Simulation summary

[DFT (PBEsol)] MgSnH3 (space group Cmcm), at 8 GPa: mean density of states in a window of roughly ±0.2 eV centred on EF = 0.165 states/eV per atom
[DFT (PBEsol)] TaTlS3 (space group Pnma, #62), uniaxial [100] strain of +1.5%: calculated E_gap = 0.3 eV [expt.: unstrained TaTlS3 (chain structure of edge-sharing double octahedra, Pnma): band gap = 0.78 eV (powder, optical measurement)]
[PW91] Cu3Sr2O4I2 (space group I4/mmm, #139) (remark: doubtful): mean density of states in a window of roughly ±0.4 eV centred on EF = 0.342 states/eV per atom, largest atomic spin magnetic moment = 0.000 Bohr magnetons
[DFT (LDA)] otavite (cadmium(II) carbonate) (space group R-3c, #167): cell volume per atom = 11 A^3/atom [expt.: volume = 11.39 Å³/atom (diffraction)]